## CsRbLi2ZrSe4 [P2]
GGA-PBEsol results
remark: doubtful
mean electron mass: 1.15 electron masses

## GaAlSSe2 [Cc, No. 9]
PET-MAD-S 1.6 (machine-learned potential) results
shear modulus (Hill average): 23.25 GPa
Young's modulus (Hill average): 56.75 GPa
Poisson's ratio (Hill average): 0.221
longitudinal speed of sound in a polycrystal: 4.065 km/s
transverse speed of sound in a polycrystal: 2.434 km/s
elastic Debye temperature: 277.0 K

## CsCl-type LiHg [Pm-3m, No. 221]
r²SCAN results
density of states within about 0.2 eV of the Fermi level: 0.298 states/eV per atom
mean Fermi velocity: 12.27 10⁵ m/s

## Rb2SnCl6 [P-3m1]
GGA-PBEsol results
remark: without LO-TO splitting
top optical phonon: 296 cm⁻¹
lab value: Rb2SnCl6 (Fm-3m): highest zone-centre phonon 318.2 cm⁻¹ (single crystal, 295 K, Raman)